Calculated properties

- Sn2MnTe4 in R-3m, on the lattice of Ge2MnTe4: PBEsol+DMFT max. long-lived d moment (PM state) 3.793 μ_B, largest instantaneous d-shell magnetic moment 3.907 μ_B
- Ag2ZnSnS2Te2 in P1, #1: LDA electronic DOS in a window of about ±0.4 eV centered on the Fermi energy 0.347 states/eV per atom
- Zr2CoAu3 in P4mm, #99, in the unit cell of Zr2PdAu3: r²SCAN electronic DOS in a window of about ±0.2 eV centered on the Fermi energy 0.344 states/eV per atom, spin polarisation near the Fermi level 4.51 %, largest local magnetic moment (spin contribution) 1.441 μ_B
- Co2PdMn4 in I4mm, #107: PBEsol (remark: not the ground state; doubtful) atomic volume 11.0 Å3/atom
- MgSnF6 in P312, #149: PET-MAD-S 1.6 (machine-learned potential) wavenumber of the lowest-lying optical phonon at the Brillouin zone centre (negative if imaginary) 136.2 cm-1
- ZrHfSnS6 in P3m1: r²SCAN calculated direct band gap 1.930 eV
- ordered RbKAgAs0.5P0.5 in P1, #1, P1 ordering, 50% unlike pairs: PBEsol formation energy from the elements -0.34 eV per atom
- Ag2AlBiO4 in P2/m, #10: revM11 calculated direct band gap 7.759 eV
- GeMg3O4 in R-3m, #166: HSE06 calculated direct band gap 3.350 eV
- CeP5 in P21/m, #11: PBEsol+D4 electronic DOS in a window of about ±0.4 eV centered on the Fermi energy 1.458 states/eV per atom, largest local magnetic moment (spin contribution) 0.000 μ_B
- TiMoSi2C4 in P3m1, #156: PET-OMat-S (machine-learned potential) (remark: without LO-TO splitting) highest Γ-point phonon frequency 828 cm-1
- KBaP in F-43m, #216, ε_biax = +2.4% in the (110) plane, all other strains zero: HSE06 effective mass of electrons 0.26 m_e
- Ag in Im-3m, #229: PET-OMat-S (machine-learned potential) atomic volume 17.9 Å3/atom; vs experiment: Ag (Fm-3m): volume 17.06 Å³/atom (diffraction)
- MnAs2O6 in P-31m, #162: PBEsol effective mass of electrons 0.32 m_e
- MgZn2O3 in P3m1, +1.2% uniaxial strain along [11-20]: r²SCAN calculated band gap 1.68 eV; vs experiment: MgZn2O3 (alloy, P63mc): band gap 3.99 eV (film, optical transmission)
- InTe2 in P-3m1, #164: MS-B86bl electronic DOS in a window of about ±0.2 eV centered on the Fermi energy 0.529 states/eV per atom, average Fermi velocity 8.162 10⁵ m/s
- La2Fe2CoPtB4 in C222, +1.5% uniaxial strain along [001], other dimensions held: r²SCAN average nearest-neighbor distance ⟨d_NN⟩ 2.212 Å, minimum first-shell coordination distance d_min of B 1.944 Å, maximum distance from B to its first-shell neighbors 2.124 Å
- Cd2Hg4S3Se3 in Cm, #8, under biaxial strain of -2.4% in the (100) plane: r²SCAN elastic strain energy 4.318 meV atom⁻¹, average in-plane stress (σ_xx + σ_yy)/2 (tensile > 0) -1.022 GPa
- LaAlSe3 in R-3c, #167: MS1 atomic volume 24.0 Å3/atom
- PbSnO3 in Fd-3m, #227: rev-vdW-DF2 R(589 nm) 18.22 %, n(589 nm) 2.331, extinction coefficient at 589 nm 0.553, n(193 nm) 2.163, extinction coefficient at 193 nm 1.203
- ordered LaPd2Ga0.5Al1.5 in P-4m2, #115, -2.4% strain applied along the [001] axis: PBEsol atomic volume 19.2 Å3/atom
- ScHfN in P-6m2, #187: PBEsol atomic volume 15.0 Å3/atom
- WAlO4 in P-421m: HSE06 calculated band gap 0.00 eV
- CsCl-type IrGa in Pm-3m, #221: PET-MAD-S 1.6 (machine-learned potential) atomic volume 13.8 Å3/atom; vs experiment: volume 13.55 Å³/atom (diffraction)
- GeBi2Te4 in R-3m, #166, under biaxial strain of +2% in the (10-10) plane: rVV10 directionally averaged hole effective mass (harmonic mean) 0.157 m_e, elastic strain energy 4.862 meV atom⁻¹, average in-plane stress (σ_xx + σ_yy)/2 (tensile > 0) 1.112 GPa
- ordered Sr0.5Ca1.5RhAgN in Fmmm, #69: r²SCAN bulk modulus B 78 GPa
- W2Mo2CrC5 in Amm2, #38: r2SCAN-L (remark: doubtful: it includes the strain energy of another functional's geometry) formation energy from the elements -0.13 eV per atom
- CdPtF6 in P-31c, #163: r²SCAN D_calc 6.369 g/cm³, average nearest-neighbor distance ⟨d_NN⟩ 1.979 Å, unit-cell parameter a 5.077 Å, c-axis length 9.847 Å, mean bond length between the Cd site and its 6 nearest neighbours 2.232 Å; vs experiment: CdPtF6 (LiSbF6 type, R-3): density 6.28 g/cm³ (powder)
- Nb2Ru3Mo4 in P-3m1: MACE-MPA-0 (machine-learned potential) atomic volume 15.8 Å3/atom
- CrPd5Te in P4/mmm, at 8 GPa: r²SCAN electronic DOS in a window of about ±0.4 eV centered on the Fermi energy 0.656 states/eV per atom, largest local magnetic moment (spin contribution) 3.657 μ_B
- Co6CuNi5 in Immm, #71: MACE-MPA-0 (machine-learned potential) formation energy from the elements 0.04 eV per atom
- Ag4Cd2Si2SeSTe6 in P1: MACE-MPA-0 (machine-learned potential) formation energy from the elements -0.25 eV per atom